When AlWNb6 [Pm-3] is calculated with DFT (r2SCAN), the lattice constant a is 5.195 Å, the density is 9.099 g/cm³ and the mean distance to the nearest neighbour is 2.635 Å. We ran PET-OMat-S (machine-learned potential) on Pd7V [Fm-3m] and found that its energy of formation is -0.13 eV per atom. We ran rSCAN on Au2Cs3I [P4/mmm] (remark: doubtful: it includes the strain energy of another functional's geometry) and found that its energy of formation is -0.82 eV per atom. When SnCu2Y2 [Cmmm] is calculated with DFT (LDA), the energy of formation is -0.53 eV per atom. When MgHfPd2 [P4/mmm] is calculated with rVV10, the energy of formation is -0.69 eV per atom. When Na3Cs2H5 [C2/m] is calculated with hybrid DFT (HSE06), the theoretical band gap is 3.87 eV. We ran DFT (r2SCAN) on PbTi2SnO6 [Amm2] (+3.6% biaxial strain in the (001) plane, other dimensions held) and found that its mean distance to the nearest neighbour is 1.980 Å, its shortest distance from O to its first shell of neighbours is 1.703 Å and its longest distance from O to its first shell of neighbours is 2.069 Å. We ran r2SCAN+D4 on GaLiTe2 [R-3m] and found that its density of states within about 0.2 eV of the Fermi level is 0.286 states/eV per atom and its mean Fermi velocity is 4.220 10⁵ m/s. When AuCuSr4 [P4/mmm] is calculated with DFT (r2SCAN), the theoretical band gap is 0.00 eV. When BeZn4S4Te [R3m] is calculated with optB88-vdW (remark: doubtful: it includes the strain energy of another functional's geometry), the energy of formation is -0.82 eV per atom. When BiAg2NaBr4Cl2 [P1] is calculated with DFT (PBEsol), the shear modulus (Hill average) is 5.68 GPa, the Young's modulus (Hill average) is 15.92 GPa, the highest zone-centre vibration of the computed cell is 211.6 cm⁻¹, the energy of mixing from NaAg2BiBr6 and NaAg2BiCl6 in the R3 structure is 0.570 meV/atom, the Poisson's ratio (Hill average) is 0.401 and the longitudinal speed of sound in a polycrystal is 2.629 km/s. We ran DFT (PBEsol) on SnLi4SiS6 [Cm] and found that its static permittivity is 7.5. We ran DFT (r2SCAN) on Ag4Al [Immm] (at 15 GPa) (remark: without LO-TO splitting) and found that its top optical phonon is 272 cm⁻¹. When AuScSr2O6 [Fm-3m] is calculated with DFT (LDA) (remark: doubtful), the mean electron mass is 0.52 electron masses. When Nb4Au [I4/m] is calculated with MACE-MPA-0 (machine-learned potential), the highest zone-centre vibration of the computed cell is 167.0 cm⁻¹. When MgSiPSb [I212121] is calculated with hybrid DFT (HSE06), the lowest optical phonon at the zone centre (negative if imaginary) is 85.99 cm⁻¹. When Mg5ScPd3Zn3 [Imm2] is calculated with hybrid DFT (HSE06) (remark: doubtful: it includes the strain energy of another functional's geometry), the energy of mixing from Sc2PdZn and Mg2PdZn in the Fm-3m structure is 9.714 meV/atom. We ran DFT (PBEsol) on ZnCd3S4 [P-43m] (under an applied pressure of 3 GPa) (remark: without LO-TO splitting) and found that its top optical phonon is 317 cm⁻¹. When Nb2Ba3O8 (R-3m) is measured, the volume is 17.29 Å³/atom (diffraction). We ran r2SCAN+rVV10 on palmierite-type Nb2Ba3O8 [R-3m] and found that its volume is 17.1 Å³ per atom. Experiment gives NiSi (Pnma) a Debye temperature of 497 K (single crystal, calorimetric, T^3 term of the low-temperature specific heat). We ran PET-OMAD-S (machine-learned potential) on B20 NiSi [P213] and found that its longitudinal speed of sound in a polycrystal is 6.051 km/s, its transverse speed of sound in a polycrystal is 2.507 km/s and its elastic Debye temperature is 377.9 K. In experiments on unstrained HfSiO4 (I41/amd), the volume is 10.73 Å³/atom (diffraction). We ran r2SCAN+SOC on hafnon (HfSiO4) ((100) biaxial strain, ε = -1%) and found that its volume is 10.6 Å³ per atom. When TiRuZnSn [I-4m2] is calculated with DFT (LDA), the volume is 15.1 Å³ per atom. When GaSiO3 [P-31m] is calculated with MS-PBEl, the mean electron mass is 0.37 electron masses. We ran r2SCAN+rVV10 on Al3PtY3Si2 [P-62m] and found that its volume is 19.2 Å³ per atom. When CuSc4Mg3 [P4/mmm] is calculated with SOGGA11, the density of states within about 0.2 eV of the Fermi level is 1.107 states/eV per atom. We ran DFT (r2SCAN) on Al3CoTa2 [R-3m] and found that its resistivity at 300 K is 39.8 μΩ cm. When CaCsAt3 [P63/mmc] is calculated with DFT (r2SCAN), the energy of formation is -1.87 eV per atom. When Cu4PtNb [F-43m] is calculated with hybrid DFT (HSE06), the theoretical band gap is 0.00 eV. We ran PBEsol+D3(BJ) on LaFBr2 [P63/mmc] (-1.5% uniaxial strain along [11-20]) (remark: doubtful: it relaxed to a cell whose proportions differ from the given one's by over 8%) and found that its theoretical band gap is 3.38 eV. We ran DFT (r2SCAN) on Bi3Cd2Mg2Cs [P4mm] (remark: doubtful: the gap is so narrow that the bands may be inverted) and found that its hole mass (harmonic mean over directions) is 0.211 m_e. When Sn3Fe3Ru3TiHf2 [Imm2] is calculated with DFT (PBEsol), the volume is 15.0 Å³ per atom. We ran DFT (r2SCAN) on Cd4S3Te [P-4m2] and found that its lattice constant a is 4.299 Å, its lattice constant c is 11.96 Å, its density is 5.062 g/cm³ and its mean distance to the nearest neighbour is 2.592 Å.